DFT results

Crystal, Symmetry, Case, Method, Remark, Result, experiment
MnHgC4N4Se4, "I-4, No. 82", -, HSE06, doubtful: the cell isn't fully relaxed, calculated widest gap near the Fermi level 3.412 eV; calculated gap between filled and empty levels 3.412 eV; largest spin moment on one atom 4.258 μB, -
MgCd4Zn3S8, "Cm, No. 8", -, HSE06, -, calculated widest gap near the Fermi level 2.606 eV; calculated gap between filled and empty levels 2.606 eV, -
AgCd2GaSe4, "Pm, No. 6", "point defect Ge_{Ga}, sublattice concentration 1/4", HSE06, -, calculated widest gap near the Fermi level 1.174 eV; calculated gap between filled and empty levels 0.000 eV, "undoped AgCd2GaSe4 (Pmn21): band gap = 1.7 eV (293 K, optical absorption edge)"
GaAlN2, P3m1, "Si substituting for N (site 7 of 8), 4.17% Si", GGA-PBEsol, "doubtful: the moment doesn't fit the electron count, so bands are partly filled on this k-mesh", calculated widest gap near the Fermi level 0.817 eV; calculated gap between filled and empty levels 0.000 eV, -
Cu2CdSnS4, Pmn21, -, HSE06, doubtful, calculated widest gap near the Fermi level 1.277 eV, Cu2CdSnS4 (I-42m): band gap = 1.45 eV
Sn3Ge4Se2Te5, "Cm, No. 8", "point defect S_{Te} (site 4 of 5), 20% S substitution", PBE0-1/3, doubtful, calculated widest gap near the Fermi level 0.931 eV; calculated gap between filled and empty levels 0.931 eV, -
Mg2ScNbO6, R3, -, r²SCAN, -, calculated widest gap near the Fermi level 4.279 eV; calculated gap between filled and empty levels 4.279 eV, -
beta-InSe, -, -, HSE06+D3(BJ), -, calculated widest gap near the Fermi level 1.250 eV; calculated gap between filled and empty levels 1.250 eV, "band gap = 1.27 eV (300 K, optical absorption)"
GaAlBN3, "P2_1, No. 4", "neutral point defect V_{Ga}, supercell size: 36 atoms", HSE06, -, calculated widest gap near the Fermi level 3.097 eV; calculated gap between filled and empty levels 0.558 eV; net spin moment of the cell 3 μB; largest spin moment on one atom 0.529 μB, -
Zr3WN6, "Cmc2_1, No. 36", "point defect Nb_{W}, sublattice concentration 1/4", r²SCAN, -, calculated widest gap near the Fermi level 1.980 eV; calculated gap between filled and empty levels 0.000 eV, -
Cs8Tl4Rh4BrCl23, "P4mm, No. 99", -, HSE06, -, calculated widest gap near the Fermi level 2.873 eV; calculated gap between filled and empty levels 2.873 eV, -
Bi2S3O12, C2/c, -, DD-r²SCANH, -, calculated widest gap near the Fermi level 7.677 eV; calculated gap between filled and empty levels 7.677 eV, -